HSE06@PBE gives a GaAl₂Sb₃(0 1 0) slab (Imm2, no. 44) (19.8 Å thick film) a computed E_g of 1.15 eV.

GGA-PBEsol gives Al₃BN₄ (P4̄3m, no. 215) a computed E_g of 3.24 eV.

LDA (VWN) predicts that a 2D sheet of 3R-indium(II) selenide (2 monolayers) has a computed E_g of 0.86 eV. Experiment gives InSe (gamma, layered, R3m) an optical gap of 1.9 eV (few layers, 2 layers, photoluminescence).

PBE0@PBE predicts that a sheet of In2SeS (R3m) (2 layers) has a computed E_g of 2.50 eV.